DFT results

GFN1-xTB (tight binding) run on Al3GaInP5 in #44, -2.4% (010) biaxial strain finished: E(ε) − E(0) = 11.19 meV atom⁻¹, average of the two in-plane principal stresses (tension taken as positive) = -3.367 GPa
MACE-MPA-0+D3(BJ) (machine-learned potential) run on O6Si2Sn in #5 finished: volume per atom = 14.1 A^3/atom
PET-OMAD-S (machine-learned potential) run on B6La in #221 finished: c11 = 277.0 GPa, c12 = 156.5 GPa, c44 = -193.6 GPa [measured: C11 474 GPa (single crystal, 200 K, ultrasonic), C12 18 GPa (single crystal, 200 K, ultrasonic), C44 90.1 GPa (single crystal, 300 K, sound velocity)]
WC run on CO8Si3 in #12 (remark: doubtful) finished: electron effective mass = 2.06 m₀
PBE+D3 run on KInSe2 in I-42d finished: calculated VBM–CBM gap = 1.40 eV [measured: KInSe2 (C2/c): optical gap 2.71 eV (at an unstated temperature, from a Tauc plot of absorption, on a film)]
PBE+D3 run on AuAlO2 in R-3m, at 1.5 GPa (remark: doubtful) finished: electronic density of states near the Fermi level (within about 0.2 eV) = 0.046 states/eV per atom
LDA run on HfS2, sheet, +4% uniaxial strain along the shortest lattice vector, other dimensions fixed finished: EA = 5.49 eV
SCAN run on BaCa2Sn3O9 in P4/mmm finished: calculated VBM–CBM gap = 2.04 eV
PBE+U run on CoCuF5K in #74 finished: total magnetic moment per atom = 0.25 μ_B/atom
GGA-PBE run on Ba2H3NO6 in #189 finished: volume per atom = 13.7 A^3/atom [measured: volume 13.09 Å³/atom (150 K, diffraction)]
GGA-PBE run on Ba2HfO6Zr in #225, under 6 GPa finished: mass density = 7.341 g cm⁻³, ⟨d_NN⟩ = 2.251 angstrom, average Ba-site bond length (3 nearest neighbors) = 2.947 angstrom
GGA-PBEsol run on Ni10Si3Zn3 in #38 finished: volume per atom = 10.9 A^3/atom